Computed values

tetragonal distrontium stannate (No. 138), substitutional Ta on the Sn site (TaSn), substituted fraction x = 1/4 | PBEsol+U | calculated maximum bandgap in the neighbourhood of the Fermi energy 2.760 eV | calculated electronic gap between occupied and empty levels 0.000 eV [experiment: undoped Sr2SnO4 (Cmce): optical gap 4.6 eV (roughly, at an unstated temperature, by optical absorption)]
HfPtPdCu (I-4m2) | GGA-PBEsol | bulk modulus K 205 GPa
tetragonal Zr₂Pt₃NiSi₄ (No. 115), neutral Pt vacancy (VPt) (5-fold site), pure-element reservoirs, 40-atom supercell | r2SCAN+rVV10 | formation enthalpy 3.58 eV
cubic Na₂LiCoH₆ (No. 225) | SOGGA | electron effective mass m* 0.85 m_0